cubic Laves phase Fe2Gd by r²SCAN+D3 → lattice parameter a 7.338 Å; vs experimental value: a = 7.39 Å (MgCu2 type (C15), X-ray diffraction)
tetragonal WCaO4 by HSE06+D3 (remark: the highest polar mode's) → TO(Γ) frequency 812 cm⁻¹
GdAs (space group Fm-3m) by vdW-DF-cx → computed bandgap energy 0.00 eV
rocksalt HoN by optB86b-vdW → V/N 14.2 Å^3/atom; vs experimental value: volume 14.44 Å³/atom (diffraction)